{"formula": "ordered Ti0.5Zr0.5Te2", "sg": "P2/m", "case": "uniaxial strain ε = -2.4% along [010]", "xc": "rev-vdW-DF2", "unit cell dimension a [Å]": 6.618, "unit-cell edge length b [Å]": 3.746, "cell parameter along the c axis [Å]": 6.722, "mass density [g/cc]": 6.473, "mean NN distance [Å]": 2.805, "minimum first-shell distance around Ti [Å]": 2.777, "measured": "Ti0.5Zr0.5Te2 (P2/m): c = 6.55 Å (X-ray diffraction, on the paper's own axes)"}
{"formula": "Hg3SeTe2", "sg": "Imm2", "xc": "SevenNet-0 (machine-learned potential)", "ΔHf [eV atom⁻¹]": -0.2}
{"formula": "MnPtTe2", "sg": "Pmma", "case": "-1% uniaxial strain along [100]", "xc": "PET-OMat-S (machine-learned potential)", "ΔE vs. the undeformed cell [meV per atom]": 0.694, "uniaxial stress (tension positive) [GPa]": -1.002}
{"formula": "SnPbGe2", "sg": "Pmm2", "case": "-2.4% biaxial strain in the (100) plane, other dimensions held", "xc": "PET-OMAD-S (machine-learned potential)", "ΔE vs. the undeformed cell [meV per atom]": 11.47, "mean biaxial stress (tension positive) [GPa]": -2.698}
{"formula": "ScTaP2", "sg": "P-3m1", "case": "(0001) plane strained biaxially by +1%", "xc": "PET-MAD-S 1.6 (machine-learned potential)", "ΔE vs. the undeformed cell [meV per atom]": 2.343, "mean biaxial stress (tension positive) [GPa]": 2.150}
{"formula": "ordered AlTa0.5Nb0.5O4", "sg": "Cm", "case": "(010) plane strained biaxially by -1%", "xc": "GGA-PBE", "electron effective mass [m_e]": 1.47}
{"formula": "ordered Ba0.5Ca0.5ZrO3", "sg": "P4/mmm", "xc": "HSEsol", "theoretical VBM–CBM gap [eV]": 4.7}
{"formula": "ordered Ta0.5Nb0.5C", "sg": "P-6", "case": "(0001) plane strained biaxially by +1.2%", "xc": "GGA-PBEsol", "DOS within ~0.4 eV of EF [states/eV per atom]": 0.549, "ΔE vs. the undeformed cell [meV per atom]": 3.945, "mean biaxial stress (tension positive) [GPa]": 3.926}
{"formula": "HfZrCo6B", "sg": "P4mm", "xc": "WC", "DOS within ~0.2 eV of EF [states/eV per atom]": 0.768, "degree of spin polarisation around EF [%]": -57.76, "largest local spin magnetic moment μ_spin [Bohr magnetons]": 0.648}
{"formula": "SiMoN2", "sg": "P4/mmm", "xc": "revTPSS", "theoretical VBM–CBM gap [eV]": 0.0}
{"formula": "ZrTiS4", "sg": "P-4m2", "xc": "LDA", "average volume per atom [Å³/atom]": 18}
{"formula": "SnPtS4", "case": "ultrathin sheet, using the SnPtSe4 cell parameters", "xc": "r²SCAN", "electron affinity (EA) [eV]": 5.0}
{"formula": "trisodium arsenide (Na3As)", "sg": "P63/mmc", "xc": "GGA-PBE", "average volume per atom [Å³/atom]": 26, "measured": "volume 25.17 Å³/atom (diffraction)"}
{"formula": "HfSiN2O", "sg": "P21", "xc": "MACE-MPA-0 (machine-learned potential)", "lowest q = 0 optical phonon frequency ν_opt (minus sign if imaginary) [1/cm]": 96.55}
{"formula": "DyY", "sg": "P-6m2", "case": "uniaxial strain ε = +1.6% along [0001]", "xc": "LDA", "average volume per atom [Å³/atom]": 29}
{"formula": "ScInN2", "sg": "R-3m", "case": "-2% biaxial strain in the (0001) plane", "xc": "GGA-PBE", "static dielectric constant ε0": 41}
{"formula": "K2TaSbO6", "sg": "Fm-3m", "xc": "AM05", "remark": "without LO-TO splitting", "top zone-centre optical mode [1/cm]": 855}
{"formula": "TiNbGa2", "sg": "Pmmm", "case": "-2.25% biaxial strain in the (001) plane, other dimensions held", "xc": "SevenNet-l3i5 (machine-learned potential)", "lowest q = 0 optical phonon frequency ν_opt (minus sign if imaginary) [1/cm]": 77.31}
{"formula": "ScCu3In2O6", "sg": "C2/m", "xc": "r²SCAN", "remark": "doubtful", "directionally averaged hole effective mass (harmonic mean) [m_e]": 3.362}
{"formula": "ordered In0.5Ga0.5P", "sg": "P3m1", "case": "uniaxial strain ε = +1% along [0001]", "xc": "GGA-PBEsol", "ΔE vs. the undeformed cell [meV per atom]": 0.903, "uniaxial stress (tension positive) [GPa]": 1.427}
{"formula": "wurtzite aluminium nitride", "case": "uniaxial ε_[11-20] = +2.4%, ε⊥ = 0", "xc": "GW (G₀W₀@LDA)", "theoretical lowest direct bandgap [eV]": 5.532, "measured": "unstrained AlN (wurtzite, P63mc): band gap 6.28 eV (300 K)"}
{"formula": "Ac2ZnHg", "sg": "Fm-3m", "xc": "LDA", "remark": "without LO-TO splitting", "top zone-centre optical mode [1/cm]": 91}
{"formula": "Ag2CuSn", "sg": "Pmn21", "case": "under +6.75% shear between [001] and [100]", "xc": "GGA-PBE", "DOS within ~0.2 eV of EF [states/eV per atom]": 0.279, "ΔE vs. the undeformed cell [meV per atom]": 8.397, "shearing stress [GPa]": 2.181}
{"formula": "Al7P4As2Sb", "sg": "P1", "case": "using the Ga7P4As2Sb cell parameters", "xc": "PBE0", "theoretical lowest direct bandgap [eV]": 1.991}
{"formula": "ordered Mg0.5Zn0.5SnO3", "sg": "R3", "xc": "LDA", "electron effective mass [m_e]": 0.24}
{"formula": "ordered W0.5Mo0.5S1.25Se0.75", "case": "ultrathin sheet", "xc": "PBEsol+SOC", "remark": "doubtful", "VBM depth below vacuum [eV]": 5.4}
{"formula": "Rb2AgInCl6 double perovskite", "case": "(001)-plane biaxial strain: -1.5%, cell clamped out of plane", "xc": "r²SCAN", "remark": "doubtful", "directionally averaged hole effective mass (harmonic mean) [m_e]": 0.650}
{"formula": "ScIn3O6", "sg": "R3", "xc": "SevenNet-l3i5 (machine-learned potential)", "ΔHf [eV atom⁻¹]": -2.0}
{"formula": "Na2Cd3Te4", "sg": "P-43m", "xc": "AM05", "directionally averaged hole effective mass (harmonic mean) [m_e]": 0.278, "Hill shear modulus [GPa]": 8.19, "polycrystalline Young's modulus (Hill) [GPa]": 22.52, "elastic constant C11 [GPa]": 41.22, "elastic constant C12 [GPa]": 24.51}
{"formula": "double perovskite barium iron molybdenum oxide", "case": "under 4 GPa", "xc": "HSE", "magnetic moment per atom [μB/atom]": 0.4, "measured": "Ba2FeMoO6 (Fm-3m) at ambient pressure: saturation moment per atom 0.37 μB (polycrystal, 8 K, SQUID magnetometry)"}
{"formula": "AgAuS", "sg": "Cmcm", "case": "(001) plane strained biaxially by -0.75%", "xc": "GGA-PBEsol", "unit cell dimension a [Å]": 4.428, "unit-cell edge length b [Å]": 7.120, "cell parameter along the c axis [Å]": 7.543, "mass density [g/cc]": 9.410, "mean NN distance [Å]": 2.382, "minimum first-shell distance around Ag [Å]": 2.423, "measured": "unstrained AgAuS (petrovskaite): density 9.44 g/cm³ (X-ray density)"}
{"formula": "ordered Sn0.25Si0.75", "sg": "P3m1", "case": "uniaxial strain ε = +0.8% along [11-20]", "xc": "GFN1-xTB (tight binding)", "ΔE vs. the undeformed cell [meV per atom]": 0.414, "uniaxial stress (tension positive) [GPa]": 0.697}